First-principles data

MgZn8GeF20 (C2/m, No. 12) by r2SCAN meta-GGA -> STH binding energy 1.72 eV, separation between the STH level and the top of the valence band 3.30 eV
LiCuO (I4/mmm, No. 139) by DFT (PBEsol) -> ΔEf -1.20 eV atom⁻¹; vs expt.: formation enthalpy -391.9 kJ/mol (powder, 298 K, oxide melt drop solution calorimetry)
Y4Ge3 (I-43d, No. 220) by r2SCAN meta-GGA -> ΔEf -1.01 eV atom⁻¹
calcite CaCO3 by HSE06 hybrid DFT -> calculated Eg^dir 7.36 eV, crystal density 2.68 g/cm^3, signed distance to the hull of all other phases (positive above) -248 meV/atom; vs expt.: density 2.71 g/cm³ (trigonal (marble))
Tl9GaTi3O12 (P1) by r2SCAN meta-GGA -> ΔEf -1.81 eV atom⁻¹
TaTeSe (P-3m1, No. 164) by r²SCAN+rVV10 -> net magnetic moment μ 0.00 μB/atom
Cs3Ga7Ge6As4 (F-43m) by r²SCAN+rVV10 -> net magnetic moment μ 0.00 μB/atom
NaBa4Y3H6O6 (P21/c) by r2SCAN meta-GGA -> net magnetic moment μ 0.00 μB/atom
SrSi (P21/c) by HSE06 hybrid DFT -> calculated Eg^dir 0.90 eV, calculated band gap including spin-orbit coupling 0.62 eV
LaMgIn (P-62m, No. 189) by r2SCAN meta-GGA -> ΔEf -0.54 eV atom⁻¹
LaFe2Ge2 (I4/mmm), compare: mixture by DFT (PBEsol) -> PBEsol equilibrium volume 16.67 Å3/atom, E_form at the PBEsol level -0.495 eV atom⁻¹, largest atomic magnetic moment calculated with the PBEsol functional 0.00 Bohr magnetons
Tl3VO4 (P63, No. 173) by r²SCAN+rVV10 -> ΔEf -1.70 eV atom⁻¹